DFT results

Task: estimate the DFT (PBE) result for AsMn2P (space group Pmn21, no. 31) ((001) biaxial strain, ε = +1.5%).
Answer: DOS spin polarization near EF -39.22 % and highest spin magnetic moment among all atomic sites 1.784 Bohr magnetons

Q: What does DFT (r2SCAN) give for Cd3Hg2S3Se2 (space group R3m, no. 160) ((0001) biaxial strain, ε = -1%)?
A: The lowest Γ-point phonon frequency excluding acoustic modes (imaginary reported as negative) is 15.60 cm^-1.

Task: estimate the GFN1-xTB (tight binding) result for TiO2 (titanium oxide) (space group P42/nmc, no. 137) (at a pressure of 16 GPa) (remark: doubtful: it relaxed to a cell whose proportions differ from the given one's by over 8%).
Answer: average volume per atom 8.5 Å³/atom
In the lab, TiO2 (P42/mnm) at ambient pressure shows a volume of 10.41 Å³/atom (diffraction).

Task: estimate the DFT (PBEsol) result for zinc-blende CSi (remark: without LO-TO splitting).
Answer: highest optical phonon frequency at Γ 786 cm^-1
Measurements on it find a highest zone-centre phonon of 797.5 cm⁻¹ (3C (zinc blende), 292 K, FTIR reflectance).

Task: estimate the DFT (PBE) result for Co3GeSi2Ti3 (space group P-6, no. 174) ((0001) biaxial strain, ε = +2%).
Answer: computed electronic band gap 0.00 eV

Q: What does PBE+D3(BJ) give for Se3TeW2 (space group Pmn21, no. 31)?
A: The computed min. direct gap is 0.874 eV.

Task: estimate the DFT (PBE) result for PdS (palladium sulfide) (space group Fm-3m, no. 225).
Answer: ΔEf -0.15 eV/atom
In experiments on PdS (P42/m), the formation enthalpy is -75 kJ/mol, or -0.389 eV/atom.

Q: What does r2SCAN+D3(BJ) give for BrCl3Na4 (space group Pm-3m, no. 221) ((001) biaxial strain, ε = +4.5%)?
A: The average volume per atom is 24.2 Å³/atom.

Task: estimate the DFT (PBE) result for intermetallic Ru2Al9 (space group P21/c, no. 14) (at a pressure of 1.5 GPa).
Answer: average volume per atom 16.3 Å³/atom

Q: What does AM05 give for intermetallic PdNi3 (space group P4/mmm, no. 123) (-3.6% uniaxial deformation along [110], cell otherwise fixed)?
A: The electronic density of states near the Fermi level (within about 0.2 eV) is 1.758 states/eV per atom, the DOS spin polarization near EF is -77.32 % and the highest spin magnetic moment among all atomic sites is 0.685 Bohr magnetons.

Task: estimate the DFT (r2SCAN) result for AlB2GaN4 (space group P3m1, no. 156).
Answer: electronic density of states near the Fermi level (within about 0.2 eV) 0.157 states/eV per atom

Q: What does GFN1-xTB (tight binding) give for rock-salt GaN (space group Fm-3m)?
A: The average volume per atom is 11.0 Å³/atom.
When GaN (P63mc) is measured, the volume is 11.52 Å³/atom (diffraction).